Simulation summary

B2 FeSi
functional: DFT (LDA)
remark: doubtful: the k-mesh, or the interpolation on it, may be too coarse
DOS near EF (about ±0.2 eV): 0.358 states/eV per atom
mean Fermi velocity ⟨vF⟩: 1.755 10⁵ m/s

LN-type ZnSnO3, ε_biax = +0.75% in the (11-20) plane
functional: DFT-HSE06
computed E_gap: 3.0 eV
measured: unstrained ZnSnO3 (R3c): band gap = 3.4 eV

FrLi3S2 (P-3m1)
functional: DFT-PBEsol
volume: 32 Å^3/atom

Ti6Al2O (P-3m1)
functional: DFT-HSE06
computed E_gap: 0.0 eV

Cr2Ir (Cmcm), ε_biax = +1.5% in the (001) plane
functional: DFT-PBEsol
energy relative to the unstrained structure: 6.499 meV per atom
average in-plane stress (σxx + σyy)/2 (tensile > 0): 5.796 GPa

SiSn (Pm-3m)
functional: GFN1-xTB (tight binding)
volume: 17 Å^3/atom

CdMg3O4 (Pmm2)
functional: DFT (LDA)
remark: doubtful
hole effective mass mh* harmonically averaged over directions: 2.166 m_0

NiTiO3 (R32), -4.5% biaxial strain in the (0001) plane
functional: mBEEF
remark: not the ground state
maximum local spin moment: 1.610 μ_B
measured: unstrained NiTiO3 (trigonal, R-3): ordered moment = 2.2 μB (for Ni, 4.2 K)

In2VF6 (C2/m), opposite spins on successive (010) layers
functional: DFT-HSE06
computed E_gap: 0.5 eV

TaWMoN3 (R3)
functional: DFT-PBEsol
DOS near EF (about ±0.4 eV): 0.415 states/eV per atom

C16H6N4O4 (P21)
functional: PET-OMAD-S+D3(BJ) (machine-learned potential)
remark: without LO-TO splitting
ω_max(Γ): 3157 1/cm

CoNi4Cu3 (P2/m), +2% equibiaxial strain in (001), other strain components zero
functional: DFT-HSE06
computed E_gap: 0.0 eV

Ca2ScRuO6 (C2/m)
functional: MGGAC
magnetic moment per atom: 0.3 μB per atom

Sc2AsSb (P63/mmc)
functional: TM
enthalpy of formation: -1.2 eV/atom

Hf2Ge (I4/mcm), under uniaxial strain of +1.5% in the [110] direction
functional: vdW-DF3-opt1
volume: 19 Å^3/atom

LiAg2InCl6 (R3), using the LiAg2BiCl6 cell parameters
functional: r2SCAN-L
computed E_gap: 2.2 eV

Pb2HfTiO6 (Fm-3m)
functional: DFT-r2SCAN
enthalpy of formation: -2.6 eV/atom

Y2Co4Si3P (P4mm), +2% uniaxial strain along [110]
functional: PET-OMat-S (machine-learned potential)
volume: 15 Å^3/atom

Ga6NSb5 (P3m1)
functional: DFT-PBEsol
enthalpy of formation: 0.1 eV/atom

CaNi3O4 (Pm-3n)
functional: DFT-r2SCAN
computed E_gap: 0.0 eV

CsKLiSb (P21/m)
functional: DFT-PBEsol
hole effective mass mh* harmonically averaged over directions: 1.629 m_0
G_Hill: 7.22 GPa
Hill-averaged Young's modulus: 18.45 GPa
Hill-averaged Poisson ratio: 0.277
longitudinal sound velocity vl (polycrystalline): 2.657 km s⁻¹

InB3N3P (Amm2)
functional: DFT-PBEsol
Im(ñ) at 589 nm: 1.627
refractive index at 193 nm: 1.316
Im(ñ) at 193 nm: 1.372

C14 Laves phase TiCr2, at a pressure of 6 GPa
functional: DFT-r2SCAN
volume: 13 Å^3/atom
measured: TiCr2 (P63/mmc) at ambient pressure: volume = 14.05 Å³/atom (diffraction)

La2Zr2O7 (Fd-3m)
functional: DFT-HSE06
cell length a: 10.78 Å
calculated density: 6.064 g/cm^3
⟨dNN⟩: 2.163 Å
shortest O–neighbor distance in the first coordination shell: 2.098 Å
longest center-to-vertex distance in the O coordination polyhedron: 2.335 Å
measured: a = 10.774 Å (pyrochlore, powder XRD), density = 6.0941 g/cm³ (pyrochlore, ceramic, theoretical density from XRD cell, X-ray lattice parameter)

Ag2Sb2MnSe6 (C2/m)
functional: DFT-PBEsol
volume: 23 Å^3/atom

TaPd7 (Fm-3m)
functional: DFT-HSE06
remark: doubtful: it includes the strain energy of another functional's geometry
enthalpy of formation: -0.4 eV/atom

MnPt4Fe5 (P4/m)
functional: SevenNet-0 (machine-learned potential)
lowest zone-center optical phonon frequency (negative if imaginary): -52.03 1/cm

Pb3HfMn2O9 (P-3m1)
functional: PBEsol+U
maximum local spin moment: 2.918 μ_B

rhombohedral LaAlO3 (R-3c), [1-100]–[11-20] shear strain: +1.2%
functional: PBEsol+D3(BJ)
computed E_gap: 3.7 eV
measured: unstrained LaAlO3 (R-3c): band gap = 5.6 eV (single crystal, optical measurement)

Ra2Sr2SiGe (P-4m2)
functional: AK13
remark: doubtful
average electron effective mass: 2.03 m_0

Ti3Cu4 (I4/mmm)
functional: DFT-r2SCAN
enthalpy of formation: -0.1 eV/atom
measured: formation enthalpy = -68 kJ/mol, or -0.1 eV/atom (calorimetry)

PtNiCuAl (Pmmm)
functional: DFT-PBEsol
enthalpy of formation: -0.6 eV/atom